According to r2SCANh, ZnAs (Pbca) (on the r2SCAN structure) has a calculated band gap of 1.04 eV. When it is measured, the band gap is 0.9 eV (diffuse reflectance).
At the HSEsol level, RTA (RbTiO5As) shows a calculated band gap of 4.97 eV.
According to r2SCANh, marcasite-type OsP2 (Pnnm) (on the r2SCAN structure) has a calculated band gap of 1.39 eV. Measurements on OsP2 (Pnnm) find a band gap of 1.2 eV (C18).
At the mBJ level, chalcopyrite InAgTe2 (on the r2SCAN+rVV10 structure) shows a calculated band gap of 0.97 eV. In the lab, it shows a band gap of 0.96 eV (chalcopyrite).
At the HLE17 level, Ca5B3O9F (Cm) (on the r2SCAN structure) shows a calculated band gap of 5.92 eV.
At the r2SCAN0 level, AgAlTe2 (I-42d) (on the r2SCAN+rVV10 structure) shows a calculated band gap of 3.06 eV. As measured, it has a band gap of 2.27 eV.
At the B3LYP level, Bi4GeTe7 (P-3m1) (on the r2SCAN+rVV10 structure) (remark: it relaxed far from the starting structure) shows a calculated band gap of 1.31 eV. In experiments on it, the band gap is 0.17 eV (layered, alternating Bi2Te3 quintuple and GeBi2Te4 septuple layers, PbBi4Te7 type, single crystal, 23 K, ARPES).
At the r2SCANh level, Ba2RbP5O15 (Pc) shows a calculated band gap of 6.92 eV.
According to r2SCAN0, NaSb (P21/c) (on the r2SCAN+rVV10 structure) has a calculated band gap of 1.71 eV. In the lab, it shows a band gap of 0.82 eV.
According to r2SCANh, Mn3Ta2O8 (I41/a) has a calculated band gap of 3.38 eV.
According to B3LYP, α-MnS (on the r2SCAN structure) has a calculated band gap of 2.98 eV.
According to PBE0, CsCl-type CsI (Pm-3m) (on the r2SCAN+rVV10 structure) has a calculated band gap of 5.64 eV. Experiment gives it a band gap of 6.1 eV (CsCl type, mostly low-temperature values).
At the HSEsol level, Zn2CaN2 (P-3m1) shows a calculated band gap of 1.98 eV. In the lab, it shows a band gap of 1.98 eV (trigonal, isostructural to CaMg2N2, ceramic, 10 K, photoluminescence).
According to G0W0@HSE06, BiAgP2Se6 (R-3) (on the r2SCAN+rVV10 structure) has a calculated band gap of 2.38 eV. In experiments on it, the band gap is 1.6 eV (an indirect gap, at 20 K, by optical transmission, on a thin flake).
According to HISS, orthorhombic ZnSb (Pbca) (on the r2SCAN structure) has a calculated band gap of 0.79 eV. In the lab, it shows a band gap of 0.56 eV.
According to r2SCAN0, corundum-type Nb2Co4O9 has a calculated band gap of 4.64 eV.
According to r2SCAN+rVV10's gap plus its shift to 300 K, by r2SCAN's harmonic phonons, and in part a learned potential's expansion of a structure that it relaxed and DFT didn't, Hg3Cs2S4 (Ibam) (on the r2SCAN+rVV10 structure) has a calculated band gap of 1.72 eV. As measured, it has an optical gap of 2.8 eV (roughly, at an unstated temperature).
At the B3LYP level, ε-FeSi (P213) shows a calculated band gap of 0.58 eV. Measurements on it find a band gap of 0.06 eV (B20 cubic chiral, single crystal, electrical resistivity).
According to r2SCAN+rVV10, Ba(IO3)2·H2O (C2/c) has a calculated band gap of 4.17 eV.
At the G0W0@r2SCAN level, Zn2CaP2 (P-3m1) (on the r2SCAN structure) shows a calculated band gap of 1.88 eV.
At the PBE0 level, RhAs3 (Im-3) shows a calculated band gap of 0.60 eV.
According to HSE06 with spin-orbit coupling, Cs2HgSn3S8 (P212121) (on the r2SCAN+rVV10 structure) has a calculated band gap of 2.59 eV. Measurements on Cs2HgSn3S8 (P212121) find a band gap of 2.72 eV (orthorhombic).
At the HSEsol level, NaIn(TeO3)2 (Pbca) shows a calculated band gap of 4.34 eV.
At the r2SCAN0 level, SbSeI (Pnma) (on the r2SCAN+rVV10 structure) shows a calculated band gap of 2.79 eV. In the lab, SbSeI (Pnma) shows a band gap of 1.61 eV (SbSI type).